First-principles data

r2SCAN predicts that a SrFe<sub>2</sub>As<sub>2</sub>(101) slab (I4/mmm) (film thickness 11.3 Å) (remark: doubtful) has an E<sub>vac</sub> − E<sub>F</sub> of 4.4 eV.
LDA gives a neutral H interstitial in NbSe2 (P63/mmc) (24-atom cell) (remark: doubtful) a N(E) within ~0.4 eV of E<sub>F</sub> of 0.581 states/eV per atom.
SevenNet-0+D3(BJ) (machine-learned potential) predicts that a neutral O vacancy (4-fold site) in HfO2 (Pca21) (24-atom cell, O-rich) has a defect formation energy of 7.3 eV.
HSEsol predicts that an ordered Zr<sub>0.5</sub>Ti<sub>0.5</sub>O<sub>2</sub>(100) slab (I-4m2) (film thickness 3.9 Å) has a calculated lowest direct band-gap energy E<sub>dir</sub> of 5.569 eV. In experiments on bulk Zr0.5Ti0.5O2 (alloy, Pbcn), the band gap is 3.65 eV (diffuse reflectance at room temperature).
rev-vdW-DF2 gives an atomically thin sheet of graphite (C) (P6<sub>3</sub>/mmc) (4-layer stack) a nearest-neighbor distance averaged over all atoms of 1.425 angstrom, a thickness between the outermost atoms of 10.03 angstrom and a mean interlayer d-spacing of 3.342 angstrom.
MACE-MPA-0+D3(BJ) (machine-learned potential) gives a neutral Zn vacancy (next to 4 Se) in CdZn3S2Se2 (P3m1) (32-atom cell, from the pure elements) a defect formation energy of 2.7 eV.
r2SCAN gives a TiFeB<sub>2</sub>(100) slab (Pmn2<sub>1</sub>) (film thickness 7.5 Å) (remark: not the ground state) a N(E) within ~0.2 eV of E<sub>F</sub> of 0.499 states/eV per atom, a spin polarization near E<sub>F</sub> of 23.26 % and a largest single-site spin moment (m<sub>max</sub>) of 1.995 Bohr magnetons.
LDA predicts that a B atom occupying a C lattice site (BC) in TiWC<sub>2</sub> (R-3m) (sublattice concentration 1/26) has a N(E) within ~0.4 eV of E<sub>F</sub> of 0.327 states/eV per atom.
WC predicts that an ordered Ta<sub>0.5</sub>Nb<sub>0.5</sub>C(11-20) slab (R-3m) (film thickness 4.7 Å) has an E<sub>vac</sub> − E<sub>F</sub> of 3.9 eV.
PBEsol predicts that a neutral interstitial B atom (B<sub>i</sub>) in VMo<sub>3</sub>N<sub>4</sub> (P-3m1) (32-atom supercell) has a N(E) within ~0.4 eV of E<sub>F</sub> of 0.454 states/eV per atom.
LDA gives an atomically thin sheet of ordered W<sub>0.5</sub>Mo<sub>0.5</sub>Te<sub>2</sub> (Pmmn) (2-layer stack) an E<sub>vac</sub> − E<sub>VBM</sub> of 5.0 eV.
HSE06@PBE gives a neutral Se vacancy defect (VSe) (next to 2 Bi and 1 Sb) in BiSbSeTe<sub>2</sub> (P1) (30-atom supercell) a calculated max. energy gap near E<sub>F</sub> of 0.505 eV and a calculated highest occupied to lowest unoccupied eigenvalue gap of 0.505 eV.
LAK gives neutral P on the Co site (PCo) in skutterudite CoP<sub>3</sub> (supercell size: 32 atoms, chemical potential limit: Co-rich) (remark: doubtful: it includes the strain energy of another functional's geometry) a defect formation energy of 4.2 eV.
rev-vdW-DF2 predicts that a Ga atom occupying a Si lattice site (GaSi) (next to 3 Si and 1 Sn) in ordered Si<sub>0.5</sub>Ge<sub>0.25</sub>Sn<sub>0.25</sub> (P3m1) (25% Ga substitution) has a N(E) within ~0.4 eV of E<sub>F</sub> of 0.222 states/eV per atom.
optB88-vdW predicts that WC-type TaN has a N(E) within ~0.4 eV of E<sub>F</sub> of 0.049 states/eV per atom.
LDA gives a 2D form of TiGeS2Se2 (remark: doubtful) an E<sub>vac</sub> − E<sub>F</sub> of 6.1 eV.